{"formula": "Al3Au5", "sg": "P4/mmm", "xc": "PBEsol", "lowest zone-centre optic mode frequency (negative when imaginary) [cm⁻¹]": 30.00}
{"formula": "BN", "sg": "F-43m", "case": "(111) biaxial strain, ε = +0.5%", "xc": "HSE06", "calculated band gap E_g [eV]": 5.87, "experiment": "unstrained BN (cubic, F-43m): band gap = 6.4 eV"}
{"formula": "CaMg6Sc", "sg": "P-6m2", "case": "constrained to the CaMg6Y lattice", "xc": "HSE06", "calculated band gap E_g [eV]": 0.00}
{"formula": "OsAgO4", "sg": "I-4", "xc": "HSE06", "remark": "doubtful", "calculated band gap E_g [eV]": 0.27}
{"formula": "Mg2Pb3S3Se2", "sg": "R-3m", "xc": "PET-MAD-S 1.6 (machine-learned potential)", "remark": "without LO-TO splitting", "top zone-centre optical mode [cm⁻¹]": 316}
{"formula": "AlMgZn", "sg": "F-43m", "xc": "r2SCAN+rVV10", "E_form [eV per atom]": 0.00}
{"formula": "I6LiRb2Y", "sg": "Fm-3m", "case": "constrained to the Cs2LiYI6 lattice", "xc": "HSE06", "calculated band gap E_g [eV]": 4.06}
{"formula": "ordered Ba2SeBr0.5Cl1.5", "sg": "Cm", "case": "constrained to the Sr4Se2BrCl3 lattice", "xc": "evGW0@r2SCAN", "calculated minimum direct energy gap [eV]": 4.708}
{"formula": "δ-AuSn", "sg": "P63/mmc", "case": "+1% uniaxial strain along [1-100]", "xc": "HSE06", "average DOS within approximately ±0.2 eV of the Fermi level [states/eV per atom]": 0.319, "mean magnitude of the group velocity on the Fermi surface [10⁵ m/s]": 11.53, "ΔE vs. the undeformed cell [meV atom⁻¹]": 0.010, "applied uniaxial stress (σ > 0 for tension) [GPa]": 0.168}
{"formula": "Si6Ta2W", "sg": "C222", "xc": "HSE06", "atomic volume [A^3/atom]": 14.0}
{"formula": "As2EuMn2", "sg": "P-3m1", "xc": "r2SCAN", "remark": "not the ground state", "magnetic moment per atom [μB/atom]": 3.27}
{"formula": "Co4FeGe3", "sg": "P4/mmm", "xc": "PET-OMat-S (machine-learned potential)", "E_form [eV per atom]": -0.06}
{"formula": "scrutinyite-type O2Sn", "xc": "revM06", "calculated band gap E_g [eV]": 5.45, "experiment": "O2Sn (Pbcn): band gap = 3.74 eV (film, optical transmission)"}
{"formula": "L12 Mn3Pt", "sg": "Pm-3m", "xc": "LAK", "average DOS within approximately ±0.2 eV of the Fermi level [states/eV per atom]": 0.720, "mean magnitude of the group velocity on the Fermi surface [10⁵ m/s]": 3.352, "electron spin polarization in an energy window around E_F [%]": -58.09, "maximum local spin moment [μB]": 3.941, "experiment": "ordered moment = 3 μB (cubic, for Mn, 77 K)"}
{"formula": "TaWAs2", "sg": "Imm2", "xc": "LDA", "E_form [eV per atom]": -0.29}
{"formula": "SnGe4", "sg": "R3m", "case": "at 6 GPa", "xc": "PBEsol", "atomic volume [A^3/atom]": 23.2}
{"formula": "pyrite-type SiO2", "sg": "Pa-3", "xc": "PBEsol", "remark": "without LO-TO splitting", "top zone-centre optical mode [cm⁻¹]": 806, "experiment": "SiO2 (P42/mnm): highest zone-centre phonon = 966.2 cm⁻¹ (Raman)"}
{"formula": "Mg2ZnCdHf2O8", "sg": "Imm2", "case": "on the lattice of Mg2ZnCdPt2O8", "xc": "HSE06+BSE", "n_BSE(589 nm)": 1.982}
{"formula": "F3IZn2", "sg": "Cm", "xc": "optB88-vdW+U", "calculated band gap E_g [eV]": 2.92}
{"formula": "ordered Mg0.25Zn0.75O", "sg": "P-43m", "case": "-1.5% uniaxial strain parallel to [001]", "xc": "r2SCAN", "theoretical density [g/cm3]": 4.996, "average nearest-neighbour interatomic distance [Å]": 1.966, "minimum first-shell coordination distance d_min of O [Å]": 1.959, "maximum first-shell bond length around oxygen [Å]": 1.978, "avg. transverse strain ε_T [%]": 0.656}
{"formula": "ordered Cd0.2Hg0.8Se0.2Te0.8", "sg": "R3m", "xc": "PET-OMAD-S (machine-learned potential)", "lowest zone-centre optic mode frequency (negative when imaginary) [cm⁻¹]": 13.78}
{"formula": "CaLi2InS4", "sg": "I-42m", "xc": "PBEsol", "remark": "doubtful: the cell is unstable against strain in DFT", "elastic constant C11 [GPa]": 0.28, "elastic constant C12 [GPa]": 93.71, "elastic constant C13 [GPa]": 28.19, "elastic constant C33 [GPa]": 54.46, "elastic constant C44 [GPa]": 9.96}
{"formula": "CMo", "sg": "Cmcm", "case": "under 4 GPa pressure", "xc": "HSE06", "calculated band gap E_g [eV]": 0.00, "experiment": "CMo (NaCl type, Fm-3m) at ambient pressure: band gap = 0 eV (a metal, no gap)"}
{"formula": "LiScRhSb", "sg": "F-43m", "xc": "r2SCAN", "lattice parameter a [Å]": 6.412, "theoretical density [g/cm3]": 6.969, "average nearest-neighbour interatomic distance [Å]": 2.776}